Calculated properties

At the HSE06@PBE level, tetragonal K₃Cl₂Br [I4/mmm] shows a calculated band gap of 6.0 eV.
At the DFT (LDA) level, Pt2Si3C3Sn2 [R3m] shows a calculated band gap of 0.0 eV.
According to DFT-r2SCAN, monoclinic PtCo₃Ge₂Si₂ [Pm] (at 3 GPa) has a calculated band gap of 0.0 eV.
According to PBE+D3(BJ), CaSnO3 [R-3] (at 12 GPa) has a calculated band gap of 3.2 eV. Measurements on CaSnO3 (R-3) at ambient pressure find a band gap of 4.4 eV (powder, optical absorption).
According to HSE06+D3(BJ), GeS2 [Ibam] (+1.2% biaxial strain in the (001) plane) has a calculated band gap of 3.1 eV. Measurements on unstrained GeS2 (phase not stated) find a band gap of 3.4 eV.
According to vdW-DF-cx, orthorhombic NbWTi₂O₈ [Immm] (+3% uniaxial strain along [100]) has a calculated band gap of 0.0 eV.
At the DFT-r2SCAN level, B2 HfRu [Pm-3m] shows a calculated band gap of 0.0 eV.
According to HSE06@PBE, wurtzite GaN [P63mc] has a calculated band gap of 3.2 eV. Experimentally, it has a band gap of 3.5 eV (wurtzite, 300 K).
At the HSE06@PBE level, trigonal PbZn₃Te₄ [P3m1] shows a calculated band gap of 1.4 eV.
At the DFT-HSE06 level, trigonal ordered Sn₀.₂₅Ge₀.₆₂₅Si₀.₁₂₅ [P3m1] (+2.25% shear strain between [11-20] and [1-100]) (remark: doubtful: the step to a band edge, which was taken from another method's bands, may not hold here) shows a calculated band gap of 0.0 eV.
At the DFT (LDA) level, tetragonal TiVO₄ [I-4m2] (+1.5% biaxial strain in the (001) plane) shows a calculated band gap of 0.0 eV.
At the WC level, monoclinic CuAlBi₂P₂ [C2] shows a calculated band gap of 0.0 eV.